DFT results

Within PET-MAD-S 1.6 (machine-learned potential), tetragonal Bi1 Hf2 Sb1 Ti2 (I4mm) is found to have a volume per atom of 20.6 Å^3/atom.
Within PET-MAD-S 1.6 (machine-learned potential), hexagonal Te1 Zn1 (P6422) is found to have a volume per atom of 26.0 Å^3/atom. In the lab, Te1 Zn1 (F-43m) shows a volume of 28.08 Å³/atom (diffraction).